Calculated properties

compound & space group & experiment & theory & mean atomic volume [A^3/atom] \\
\hline
Ga2 Po1 Se4 & I4/m, No. 87 & - & DFT-PBEsol & 25.9 \\
Ba2 La1 S3 & P$\bar{3}$m1, No. 164 & - & PET-OMat-S (machine-learned potential) & 30.2 \\
L10 PtMn & - & volume 13.79 Å³/atom (diffraction) & PET-OMat-S (machine-learned potential) & 15.0 \\
Cs2H2SSe & Pm & - & DFT-r2SCAN & 32.8 \\